- LaBrI2 (Cmcm), under biaxial strain of +3% in the (010) plane: HSE06+D3 computed smallest direct gap 3.629 eV, energy relative to the unstrained cell 12.89 meV/atom, mean in-plane stress, positive in tension 1.735 GPa
- Mg2Pb3S3Se2 (R-3m), under biaxial strain of -2% in the (10-10) plane: DFT (LDA) computed smallest direct gap 0.474 eV
- W2CrSe4Te2 (P3m1), -2.4% strain applied along the [0001] axis: LDA+U (remark: not the ground state; doubtful) computed smallest direct gap 0.824 eV
- MgCO3 (magnesium carbonate) (P321), +1% strain applied along the [0001] axis: DFT-HSE06 computed smallest direct gap 7.175 eV
- In3Ga4SbAs6 (Cm): DFT-HSE06 computed smallest direct gap 0.329 eV, hole mass (harmonic mean over directions) 0.081 m_e
- ordered Cd0.625Hg0.375S (P3m1), under biaxial strain of -2% in the (0001) plane: r²SCAN+D3(BJ)-ATM+SOC computed smallest direct gap 0.617 eV
- NaInHfF6 (P312): DFT-HSE06 computed smallest direct gap 5.305 eV
- AlB3N4 (P-4m2), -1.5% strain applied along the [110] axis: WC computed smallest direct gap 3.344 eV
- ordered In0.75Ga0.25N (I-42m), under biaxial strain of +1% in the (001) plane: SCAN computed smallest direct gap 0.185 eV
- Li3Lu2ScPt3Sn3 (Imm2), fixed Li3Lu2ScPt3Ge3 cell: DFT-HSE06 computed smallest direct gap 1.375 eV
- BaCO3 (barium carbonate) (Imm2): DSH computed smallest direct gap 8.400 eV
- ScInS2 (R3m), -2.4% biaxial strain in the (0001) plane: DFT-HSE06 computed smallest direct gap 2.058 eV, energy relative to the unstrained cell 9.690 meV/atom, mean in-plane stress, positive in tension -2.824 GPa
- GaNbO4 (F-43m): DFT-HSE06 computed smallest direct gap 6.568 eV, shear modulus (Hill average) 18.72 GPa, Young's modulus (Hill average) 52.78 GPa, elastic constant C11 112.4 GPa, elastic constant C12 89.24 GPa, elastic constant C44 25.81 GPa
- MgAl2Se4 (R-3m), fixed MgAl2S4 cell: PBEsol+D3 computed smallest direct gap 1.937 eV
- CsNaZnS2 (C2/c): DFT-HSE06 computed smallest direct gap 3.529 eV, hole mass (harmonic mean over directions) 0.877 m_e
- 15R-SiC (R3m), at 5 GPa: DFT-HSE06 computed smallest direct gap 4.282 eV; vs lab value: SiC (3C, F-43m) at ambient pressure: smallest direct gap 6.0 eV (298 K)
- ordered Hg0.4Mg0.6S0.4Te0.6 (Imm2): DFT-r2SCAN computed smallest direct gap 0.733 eV
- ordered In0.25Al0.75P0.25As0.75 (Pmm2): evGW@r²SCAN computed smallest direct gap 2.204 eV
- Ca2Y2AgAuTe6 (Amm2), under biaxial strain of -1% in the (001) plane: DFT-HSE06 computed smallest direct gap 1.422 eV
- YPb2SbO6 (C2/m): DFT-HSE06 computed smallest direct gap 3.519 eV
- SrThBr6 (R-3), under biaxial strain of +2% in the (0001) plane: B1WC computed smallest direct gap 5.544 eV
- YBiO2I2 (P4mm), under biaxial strain of +3% in the (001) plane: HSE06+D3(BJ) computed smallest direct gap 2.833 eV, energy relative to the unstrained cell 18.02 meV/atom, mean in-plane stress, positive in tension 4.050 GPa
- Zn2PBr (I-42d): RS-DDH computed smallest direct gap 3.028 eV
- MgS (magnesium sulfide) (P63mc): HSEsol computed smallest direct gap 4.399 eV
- Ga2AlP2As (I-4m2), 4 GPa: BLYP computed smallest direct gap 1.572 eV
- LiBaP (P63/mmc): N12-SX computed smallest direct gap 1.690 eV
- cubic antiperovskite Ca3GeO, [001] axis strained by +1.5%, remaining dimensions unchanged: DFT-HSE06 computed smallest direct gap 0.445 eV, energy relative to the unstrained cell 1.908 meV/atom, uniaxial stress, positive in tension 1.900 GPa; vs lab value: Ca3GeO (Imma): optical gap 0.8 eV (from a Tauc plot for a direct gap, at room temperature, by diffuse reflectance, on a pressed powder)
- SrPbV2O8 (P-3): rMGGAC computed smallest direct gap 3.203 eV
- ordered Mg0.25Cd0.75Te (P3m1): WC computed smallest direct gap 1.042 eV
- YIn2BiSeS3 (Pm): DFT-HSE06 (remark: doubtful: the cells may differ in a second way, such as a distortion that only some of them made, so their differences needn't come from the stated change) computed smallest direct gap 1.435 eV
- CuMn2InS4 (I-42m), fixed CuMn2InSe4 cell: r²SCAN+rVV10 computed smallest direct gap 1.077 eV
- Mg3GeN3 (R-3): M11 computed smallest direct gap 7.303 eV